First-principles data

PbBa2F6 [Immm], +0.8% biaxial strain in the (010) plane; optB88-vdW; lowest zone-center optical phonon frequency (negative if imaginary) 51.06 cm^-1
InCd2KSe2S2 [Fmm2]; r2SCAN; static dielectric constant 9
GaInY2N4 [Amm2]; HSE12s+SOC (remark: without LO-TO splitting); highest optical phonon frequency at Γ 622 cm^-1
NiCoGe2Si2 [R3m]; PBEsol; C33 242.6 GPa; C44 56.01 GPa; isotropically averaged Drude plasma energy 5.280 eV; intraband plasma frequency ωp (E ∥ ab) 5.281 eV; ωp ∥ c 5.277 eV; ρ0λ averaged over transport directions 15.73 10⁻¹⁶ Ω m²
TlSeO3F [P21/m]; r2SCAN; ΔHf -1.1 eV atom⁻¹
MoAu8 [I4/mmm]; HSE06; calculated band-gap energy 0.0 eV
Ga7P2Bi3Sb2 [R3m]; HISS; calculated band-gap energy 0.0 eV
cubic lutetium dihydride, +3% shear strain between [001] and [110]; PET-OMat-S (machine-learned potential) (remark: without LO-TO splitting); highest optical phonon frequency at Γ 1196 cm^-1; vs experiment: unstrained LuH2 (Fm-3m): highest zone-centre phonon 1200 cm⁻¹ (powder, Raman spectroscopy)
BiPb2Sr [P4/mmm]; WC (remark: doubtful); mean carrier speed at the Fermi energy 6.292 10⁵ m/s
Al3PAs2 [I-4m2]; PBEsol; vt (polycrystal) 3.553 km s⁻¹; elastic-constant Debye temperature TD 419.8 K
NaAsSe2 [R3m]; HSE06; calculated band-gap energy 1.0 eV; vs experiment: NaAsSe2 (Pc): optical gap 1.87 eV (roughly, from a Tauc plot that assumes a direct gap, at room temperature, by diffuse reflectance, on a powder)
InAlN2 [P3m1], +0.8% uniaxial strain along [1-100]; PBEsol; elastic strain energy 0.589 meV per atom; tension-positive uniaxial stress 1.666 GPa
In3ZnSbTe4 [P1], on the lattice of ZnIn3AsTe4; HSE06; lowest zone-center optical phonon frequency (negative if imaginary) 52.82 cm^-1
PtFrF6 [R-3m], +2% biaxial strain in the (0001) plane, other dimensions held; HSE06; lowest zone-center optical phonon frequency (negative if imaginary) 33.09 cm^-1
Bi2RbTlS4 [C2], on the lattice of CsRbBi2S4; DSH; calculated band-gap energy 2.8 eV
Pb2HgCl4 [C2/m], on the lattice of HgPb2Br4; PET-OMAD-S (machine-learned potential) (remark: without LO-TO splitting); highest optical phonon frequency at Γ 185 cm^-1